Simulation summary

Formula  Symmetry  Case  Functional  Remark  Highest Γ-point phonon frequency [cm⁻¹]  measured
AsNbPTa  Pc, no. 7  (010) biaxial strain, ε∥ = +1.5%, ε⊥ = 0  SevenNet-l3i5 (machine-learned potential)  without LO-TO splitting  338  -
AlFe2Zr2  Immm, no. 71  ε_[100] = +1.5%, uniaxial  DFT (PBEsol)  without LO-TO splitting  341  -
Au2CoS4Sn  I-42m, no. 121  -  DFT (PBEsol)  without LO-TO splitting  370  -
Ta3NbRh4In2  Amm2  +0.8% biaxial strain in the (010) plane  PET-OMAD-S (machine-learned potential)  without LO-TO splitting  224  -
Ba2BiNbO6  C2/m, no. 12  ε_[001] = +1.6%, uniaxial  r2SCAN+D3(BJ)  without LO-TO splitting  752  -
AgCo2Zr2  Immm, no. 71  in the unit cell of Zr2Co2Cu  EAM (force field)  without LO-TO splitting  360  -
NiPtTiZn  I-4m2, no. 119  -2.25% uniaxial deformation along [100], cell otherwise fixed  SevenNet-0 (machine-learned potential)  without LO-TO splitting  193  -
Hf2IrO8V  Cmm2, no. 35  -  PET-OMAD-S (machine-learned potential)  without LO-TO splitting  770  -
InTi  P4/mmm, no. 123  -  DFT (PBEsol)  without LO-TO splitting  239  -
Se3Zr  P2_1/m, no. 11  ε_[010] = -2%, uniaxial  r2SCAN+D3(BJ)  without LO-TO splitting  305  unstrained Se3Zr (Se3Zr type, P21/m): highest zone-centre phonon 302 cm⁻¹ (Ag mode, Se-Se pair stretch, Raman)
Ba2ClO3Sc  P4/nmm, no. 129  -  r2SCAN+D3(BJ)-ATM  without LO-TO splitting  625  -
AlLaSn  I4/mmm, no. 139  -  SevenNet-0 (machine-learned potential)  without LO-TO splitting  230  -
Ni7Ge  Fm-3m  -  DFT (PBEsol)  without LO-TO splitting  316  -
MgS  R3m  -  r2SCAN+D4  without LO-TO splitting  382  MgS (Fm-3m): highest zone-centre phonon 240 cm⁻¹ (infrared spectroscopy)
AlGaN3Sc  Imm2, no. 44  at 5 GPa  DFT (r2SCAN)  without LO-TO splitting  669  -
AuBa2  R-3m, no. 166  -  PET-OMAD-S (machine-learned potential)  without LO-TO splitting  88  -
TiSeTe  P-3m1  on the lattice of HfSeTe  BEEF-vdW  without LO-TO splitting  235  -
chalcopyrite As2CdSi  I-42d, no. 122  +1% biaxial strain parallel to (100)  DFT (r2SCAN)  without LO-TO splitting  380  -
BN  P-6m2, no. 187  ε_[0001] = +0.5%, uniaxial  rVV10  without LO-TO splitting  1329  unstrained BN (hexagonal, AA' stacking, P63/mmc): highest zone-centre phonon 1367 cm⁻¹ (infrared spectroscopy)
SrPd2SiP  I4mm  -  SevenNet-0 (machine-learned potential)  without LO-TO splitting  352  -
BaBr2O4  Ccce, no. 68  -  PBEsol+D3(BJ)  doubtful: it relaxed to a cell whose proportions differ from the given one's by over 8%; without LO-TO splitting  705  -
BaCd2S3  Immm, no. 71  in the unit cell of BaSr2S3  DFT (PBEsol)  without LO-TO splitting  221  -
GaKSn  P6_3/mmc, no. 194  -  DFT (PBEsol)  doubtful: the smearing may have much effect on the result; without LO-TO splitting  207  -
CdPt3  Pm-3m, no. 221  -  SG4  doubtful: differences from other cells or methods may come from unequal k-meshes, smearings or other settings; without LO-TO splitting  198  -
AuCaZn2  R3m, no. 160  -  DFT (PBEsol)  without LO-TO splitting  203  -
Cd4PbS5  R3m, no. 160  -  PET-OMat-S (machine-learned potential)  without LO-TO splitting  285  -
Au2S3SnTeZn  Cm, no. 8  in the unit cell of Au2CdSnS3Te  DFT (r2SCAN)  without LO-TO splitting  324  -
BiHfNi  F-43m, no. 216  +1.5% biaxial strain parallel to (110)  DFT (PBEsol)  without LO-TO splitting  190  -
AsB5N3P  Imm2, no. 44  -  GFN1-xTB (tight binding)  without LO-TO splitting  984  -
tetragonal zircon BiO4V  -  +1.6% biaxial strain parallel to (001)  DFT (r2SCAN)  without LO-TO splitting  864  unstrained BiO4V (I41/amd): highest zone-centre phonon 858 cm⁻¹ (Raman)
Au2Sc3Sn3  P-62m, no. 189  -  PET-OMat-S (machine-learned potential)  without LO-TO splitting  213  -
SrGdZn2Ga2  P-3m1  -  DFT (r2SCAN)  without LO-TO splitting  203  -